Calculated properties

Crystal	Symmetry	System	Theory	Remark	Calculated band gap [eV]	lab value
TaMo2CN2	P-6m2	on the lattice of TaNb2CN2	rSCAN	-	0.00	-
Zr2GeSiO8	P3	+1.5% uniaxial strain along [11-20], other dimensions held	PBEsol	-	4.71	-
rutile GeO2	P4_2/mnm	-	RPBE	-	1.65	optical gap = 5.35 eV (rutile, direct-allowed transition)
FeNiN	P4/mmm	+1.5% biaxial strain in the (001) plane, other dimensions held	PBE	-	0.00	-
SiO2	P6222	-1.2% biaxial strain in the (10-10) plane	HSE06@PBE	-	7.40	unstrained SiO2 (amorphous, fused silica): band gap = 9.0 eV (298 K)
ScGa2AlO6	R3	-	GW (G0W0@PBE)	-	5.51	-
ScInGeS	P3m1	-	HSE03	-	0.00	-
Sr3GeS	P3m1	-	PBEsol	-	0.23	-
Ga5AlN6	Cm	-3.6% biaxial strain in the (001) plane, other dimensions held	PBEsol	-	2.64	-
MgZn3Te4	Pmm2	-	HSE06@PBE	-	2.09	MgZn3Te4 (alloy, F-43m): band gap = 2.4 eV (UV-vis-NIR transmittance)
Na3BS3	C2/c	+3% shear strain between [001] and [010]	HSE06@PBE	-	3.67	-
WMoS4	P-6m2	-1.5% biaxial strain in the (0001) plane	GW (G0W0@PBE)	-	1.35	unstrained WMoS4 (alloy, P63/mmc): band gap = 1.4 eV (photoluminescence at ambient conditions)
PtNiGeSi	Pmc21	-	revPBE	-	0.00	-
KYHg2Cl8	Cm	-	PBEsol	-	1.92	-
PbAl2ZrSe6	I-42m	-	HSE06	-	0.43	-
Nb4P2O	P-6m2	-	LDA	-	0.00	-
LiLuO2	I41/amd	-	PBEsol	doubtful	4.66	-
WMoS2Te2	-	two-dimensional crystal, +3% biaxial strain in its plane	r²SCAN	-	0.98	-
Mn2AsBr	R3m	-	PBEsol	-	0.00	-
Sn3S2Se4	-	sheet	HSE06	-	1.57	-
MnFe2CoNi8	Pmm2	-2.4% uniaxial strain along [010]	PBE	-	0.00	-
kesterite Cu2ZnSnS4	-	-	optB88-vdW	doubtful: the gap is so narrow that the bands may be crossed or inverted	0.06	-
α-NaAlO2	-	-1.2% biaxial strain in the (0001) plane	HSE06@PBE	-	6.60	-
GeSi2N4	R3m	at 5 GPa	HSE06@PBE	-	4.05	-
Sr2HfSnO6	P4/mmm	-	HSEsol	-	3.91	-
Ga2AlN3	P6_3mc	-	PW91	-	2.83	Ga2AlN3 (alloy, P63mc): band gap = 4.09 eV (film, photoluminescence peak)
In4AsN3	P-43m	+1.5% uniaxial strain along [001]	LDA	-	0.00	-
MgHgSe2	P-4m2	-	r²SCAN	-	1.02	-
LaTiAl2O6	R32	at 7.5 GPa	PBEsol	-	0.00	-
Pt2VPdGe2Si2	Pm	-	PBE	-	0.00	-
WNb6	Fmmm	+2.4% uniaxial strain along [100]	PBE	-	0.00	-
CsP4F13	I-4	on the lattice of CsAs4F13	r²SCAN	-	5.02	-